Calculated properties

As measured, Si (4-layer polytype, P63/mmc) at ambient pressure has a band gap of 1.2 eV (optical transmission).
Task: estimate the DFT (PBE) result for hexagonal diamond Si (at 4 GPa).
Answer: calculated band gap 0.36 eV

Experimentally, GeO2 (P42/mnm) has a band gap of 4.68 eV (rutile, 10 K, optical absorption).
Q: What does HSE06@PBE give for rutile GeO2 (P42/mnm)?
A: The calculated band gap is 3.41 eV.

When Ni3Si (Pm-3m) is measured, the band gap is 0 eV (metallic, no gap).
Q: What does r2SCAN meta-GGA give for L12 Ni3Si?
A: The calculated band gap is 0.00 eV.

When PbS (Fm-3m) is measured, the band gap is 0.42 eV (300 K).
Q: What does AM05 give for galena (PbS) (Fm-3m, No. 225)?
A: The calculated band gap is 0.41 eV.

Measurements on unstrained ZnS (2H, P63mc) find a band gap of 3.91 eV (2 K, gap at Gamma).
Q: What does DFT (PBEsol) give for wurtzite ZnS (P63mc) (-0.75% biaxial strain in the (0001) plane)?
A: The calculated band gap is 2.16 eV.

Q: What does GW (G0W0 from PBE) give for Al2PAs (P3m1) (-1.2% biaxial strain in the (11-20) plane)?
A: The calculated band gap is 2.12 eV.

Task: estimate the GW (G0W0 from PBEsol) result for K2Te (Fm-3m, No. 225) ((001) in-plane biaxial strain of +2%, no out-of-plane cell relaxation).
Answer: calculated band gap 3.54 eV

As measured, BP (F-43m) has a band gap of 2.0 eV (zinc blende).
Task: estimate the GW (G0W0 from PBE) result for zinc-blende BP.
Answer: calculated band gap 1.92 eV

Task: estimate the GW (G0W0 from LDA) result for antifluorite Li2Se (Fm-3m, No. 225).
Answer: calculated band gap 4.26 eV

Task: estimate the HSE06 hybrid DFT result for InAl2P3 (P3m1).
Answer: calculated band gap 1.96 eV

Experiment gives ScCuS2 (P3m1) a band gap of 2.05 eV (powder, diffuse reflection spectroscopy).
Task: estimate the r2SCAN meta-GGA result for ScCuS2 (P3m1, No. 156).
Answer: calculated band gap 1.10 eV

Q: What does PBE+SOC give for β-Cu3Sb?
A: The calculated band gap is 0.00 eV.

In experiments on Ga0.25Al0.75N (alloy, wurtzite, P63mc), the band gap is 5.25 eV (film, 300 K, deep-UV photoluminescence).
Task: estimate the HSE06@PBE result for ordered Ga0.25Al0.75N (I-42m, No. 121) ((100) in-plane biaxial strain of -4.5%, no out-of-plane cell relaxation).
Answer: calculated band gap 4.60 eV

In experiments on LiBr (Fm-3m), the band gap is 7.6 eV (rock salt, mostly low-temperature values).
Q: What does GW (G0W0 from PBE) give for rock-salt LiBr?
A: The calculated band gap is 7.37 eV.

Task: estimate the DFT (PBEsol) result for LT-TiPtGe.
Answer: calculated band gap 0.89 eV

Task: estimate the LDA (VWN) result for ordered Hf0.75Zr0.25N (Pm-3m, No. 221).
Answer: calculated band gap 0.00 eV

When Mg0.5Zn0.5O (alloy) is measured, the band gap is 4.5 eV (film).
Task: estimate the DFT-LDA result for ordered Mg0.5Zn0.5O (P4/mmm, No. 123) ((110) in-plane biaxial strain of +2.4%, no out-of-plane cell relaxation).
Answer: calculated band gap 1.30 eV

Q: What does vdW-DF2 give for LaPd (Cmcm, No. 63)?
A: The calculated band gap is 0.00 eV.

Task: estimate the r2SCAN meta-GGA result for ordered Sc0.5In0.5N (R-3m, No. 166).
Answer: calculated band gap 2.26 eV

Q: What does DFT (PBEsol) give for HT-LiCoO2 (remark: doubtful)?
A: The calculated band gap is 0.97 eV.

Q: What does GW (G0W0 from PBE) give for cubic perovskite CsCaF3 (Pm-3m)?
A: The calculated band gap is 10.52 eV.

Q: What does HSE06@PBE give for ordered Sr0.5Ca0.5S (P4/mmm, No. 123)?
A: The calculated band gap is 3.49 eV.

Task: estimate the r2SCAN meta-GGA result for NiAs-type ScTe (P63/mmc) (-1.2% uniaxial strain along [0001]).
Answer: calculated band gap 0.00 eV

Experimentally, unstrained AlP (F-43m) has a band gap of 2.5 eV (4 K, excitonic edge of the indirect gap).
Q: What does HSE06 hybrid DFT give for B3 AlP (biaxial ε∥ = -0.5%, (001) plane)?
A: The calculated band gap is 2.33 eV.